Simulation summary

Sr2PtTeO6 (I4/m) was studied in PW91+U, where its theoretical smallest direct gap equals 0.237 eV. Experimentally, Cd0.5Zn0.5S0.5Se0.5 (wurtzite, P63mc) has a band gap of 2.43 eV (film, 300 K, optical transmission). CdZnSSe (#156) was studied in GW (G0W0 from LDA), where its theoretical smallest direct gap equals 1.220 eV.